Calculated properties

Task: estimate the PBEsol result for LiCuInS<sub>3</sub> (Imm2) (at 4.5 GPa).
Answer: atomic volume 17 Å³/atom

Task: estimate the PBEsol result for Ga<sub>3</sub>SbN<sub>4</sub> (P3m1).
Answer: atomic volume 13 Å³/atom

Q: What does MACE-MPA-0 (machine-learned potential) give for Al3InN4 (Pmmm)?
A: The atomic volume is 10 Å³/atom.

Q: What does PBEsol give for Cs2HfCl6 (Fm-3m)?
A: The atomic volume is 31 Å³/atom.

Q: What does vdW-DF2 give for WMoSe4 (P-3m1)?
A: The atomic volume is 23 Å³/atom.

Q: What does r²SCAN give for TiMoRu<sub>3</sub>Co<sub>3</sub> (P4mm) (at 2 GPa)?
A: The atomic volume is 13 Å³/atom.

Q: What does EAM (force field) give for PtAu (P-6m2)?
A: The atomic volume is 16 Å³/atom.

Task: estimate the r²SCAN result for Ba2CoMoO6 (Fm-3m).
Answer: atomic volume 13 Å³/atom
Experimentally, it has a volume of 13.22 Å³/atom (diffraction).

Task: estimate the SevenNet-0 (machine-learned potential) result for ordered YIn<sub>0.5</sub>Ga<sub>0.5</sub>O<sub>3</sub> (P-6m2).
Answer: atomic volume 14 Å³/atom

Task: estimate the PBE result for AuScSTe (R3m).
Answer: atomic volume 28 Å³/atom

Task: estimate the GFN1-xTB (tight binding) result for Al<sub>2</sub>GaPAs<sub>2</sub> (Immm) (at 2 GPa).
Answer: atomic volume 17 Å³/atom

Task: estimate the MACE-MPA-0 (machine-learned potential) result for Zr<sub>2</sub>CN (Pmmm).
Answer: atomic volume 13 Å³/atom

Q: What does PET-OMat-S (machine-learned potential) give for ordered Li<sub>6</sub>W<sub>0.5</sub>Mo<sub>0.5</sub>N<sub>4</sub> (P-4m2)?
A: The atomic volume is 10 Å³/atom.

Task: estimate the PBEsol result for ordered Mg<sub>0.5</sub>Hg<sub>0.5</sub>Se (P3m1) (-1.5% uniaxial strain along [1-100]).
Answer: atomic volume 27 Å³/atom

Task: estimate the PET-OMat-S (machine-learned potential) result for ordered NiGe<sub>0.375</sub>Si<sub>0.625</sub> (Pm) (-0.75% biaxial strain in the (001) plane).
Answer: atomic volume 13 Å³/atom

Task: estimate the PBEsol result for AlSb (R-3m).
Answer: atomic volume 22 Å³/atom
Measurements on AlSb (F-43m) find a volume of 28.86 Å³/atom (diffraction).

Q: What does PET-OMAD-S (machine-learned potential) give for PbMgSSe (P3m1) (at 2 GPa)?
A: The atomic volume is 29 Å³/atom.

Task: estimate the r²SCAN result for ordered Cd<sub>0.5</sub>Zn<sub>0.5</sub>Hf<sub>2</sub>O<sub>5</sub> (Amm2).
Answer: atomic volume 14 Å³/atom

Task: estimate the rev-vdW-DF2 result for PbSnSSe (Amm2) (+1.6% uniaxial strain along [100]).
Answer: atomic volume 27 Å³/atom

Task: estimate the r²SCAN result for Nb<sub>3</sub>W<sub>3</sub>C<sub>5</sub> (Cm).
Answer: atomic volume 12 Å³/atom

Q: What does Tersoff (force field) give for ordered Ge<sub>0.75</sub>Si<sub>0.25</sub> (P3m1)?
A: The atomic volume is 22 Å³/atom.

Q: What does PBE+D3(BJ) give for TiMoSe<sub>2</sub>Te<sub>2</sub> (Pm)?
A: The atomic volume is 22 Å³/atom.

Task: estimate the PET-OMAD-S (machine-learned potential) result for YSc<sub>4</sub>In<sub>2</sub>N<sub>7</sub> (R3m) (-1% biaxial strain in the (11-20) plane).
Answer: atomic volume 12 Å³/atom

Q: What does PBE+U give for Mg2MnAlO5 (Ima2)?
A: The atomic volume is 11 Å³/atom.

Task: estimate the PBEsol result for NaLiAsPN<sub>4</sub> (I-4) (+0.75% uniaxial strain along [001]).
Answer: atomic volume 11 Å³/atom

Task: estimate the PBE result for Sr2Co6As5 (I4/mmm).
Answer: atomic volume 17 Å³/atom

Task: estimate the PBEsol result for PbSi<sub>3</sub> (R3m).
Answer: atomic volume 24 Å³/atom

Task: estimate the PBEsol result for double perovskite Cs<sub>2</sub>AgAsBr<sub>6</sub>.
Answer: atomic volume 32 Å³/atom

Task: estimate the MACE-MPA-0 (machine-learned potential) result for SnSi<sub>2</sub>O<sub>6</sub> (C222).
Answer: atomic volume 16 Å³/atom

Q: What does r²SCAN give for ordered Hf<sub>0.25</sub>Ti<sub>0.75</sub>Si (Pm) (Pm order with 30% unlike pairs)?
A: The atomic volume is 15 Å³/atom.

Task: estimate the PBEsol result for Ca<sub>2</sub>Ir<sub>2</sub>O<sub>5</sub> (Pbam).
Answer: atomic volume 11 Å³/atom

Task: estimate the SevenNet-l3i5 (machine-learned potential) result for ordered CuS<sub>0.5</sub>Se<sub>0.5</sub> (P3m1) (-1% biaxial strain in the (100) plane).
Answer: atomic volume 18 Å³/atom